Calculated properties

1. monoclinic SrGe₂Cl₆ (#12): rVV10 highest zone-centre vibration of the computed cell 230.3 cm⁻¹
2. monoclinic arsenic triselenide (As₂Se₃) (#12), -1.5% axial strain in the [100] direction: HSE06+D3(BJ) (remark: without LO-TO splitting) highest zone-center phonon 262 cm-1
3. tetragonal GaAl₂As₂Sb (#119): PET-OMat-S (machine-learned potential) formation energy -0.3 eV/atom
4. zinc-blende gallium antimonide, (110)-plane biaxial strain: -3%: r2SCAN meta-GGA lowest optical phonon at the zone centre (negative if imaginary) 228.8 cm⁻¹, mean lattice thermal conductivity at 300 K 37.53 W/(m K), mean lattice thermal conductivity at 300 K with a single isotope of each element 38.67 W/(m K) [observed: unstrained GaSb (F-43m): thermal conductivity 40 W/(m K) (300 K)]